Simulation summary

Task: estimate the G0W0 and the Wannier-Mott model, for the lowest exciton, which may be dark or indirect result for defect chalcopyrite HgIn₂Te₄ (based on the r²SCAN-rVV10 crystal structure) (remark: with the binding by the Wannier–Mott model).
Answer: calculated optical energy gap 1.44 eV
Experimentally, it has a band gap of 0.86 eV (defect chalcopyrite, 298 K, structure assignment uncertain).

Task: estimate the r2SCAN+rVV10 with independent particles and HSE06's gap, where absorption reaches 1 per μm result for AlSb [#216] (based on the r²SCAN-rVV10 crystal structure) (remark: by direct transitions alone, 0.61 eV above the indirect gap).
Answer: calculated optical energy gap 2.37 eV
When it is measured, the band gap is 1.58 eV (indirect).

Task: estimate the r2SCAN with independent particles and r2SCAN's gap, where absorption reaches 1 per μm result for cubic AsGa (single point on the r2SCAN geometry).
Answer: calculated optical energy gap 1.06 eV
When it is measured, the band gap is 1.42 eV (sphalerite, 298 K).

Task: estimate the G0W0 and the Bethe-Salpeter equation, for the lowest exciton, which may be dark or indirect result for Cs₂HgSe₂ [#55] (based on the r²SCAN-rVV10 crystal structure).
Answer: calculated optical energy gap 3.01 eV
In experiments on it, the band gap is 2.9 eV (powder, diffuse reflectance).

Task: estimate the r2SCAN with independent particles and r2SCAN's gap, where absorption reaches 1 per μm result for chalcopyrite As₂CdSi [#122] (single point on the r2SCAN geometry).
Answer: calculated optical energy gap 1.39 eV
Experimentally, it has a band gap of 1.55 eV (chalcopyrite, at Γ).

Q: What does G0W0 and the Wannier-Mott model, for the lowest exciton, which may be dark or indirect give for Zn2P2S6 [C2/m] (on the r2SCAN+rVV10 structure) (remark: estimated for the indirect exciton, with the direct one at 3.79 eV, and with the binding by the Wannier–Mott model)?
A: The calculated optical energy gap is 3.35 eV.
When it is measured, the optical gap is 3.4 eV.

Q: What does r2SCAN+U+rVV10 with independent particles and HSE06's gap, where absorption reaches 1 per μm give for CrOCl [Pmmn] (on the r2SCAN+U+rVV10 structure) (remark: by direct transitions alone, 0.24 eV above the indirect gap)?
A: The calculated optical energy gap is 3.53 eV.
Experiment gives CrOCl (Pmmn) a band gap of 2.8 eV.

Task: estimate the r2SCAN with independent particles and HSE06's gap, where absorption reaches 1 per μm result for 3C-CSi (single point on the r2SCAN geometry) (remark: by direct transitions alone, 3.49 eV above the indirect gap).
Answer: calculated optical energy gap 5.72 eV
Experiment gives CSi (F-43m) a band gap of 2.3 eV (β (cubic, 3C)).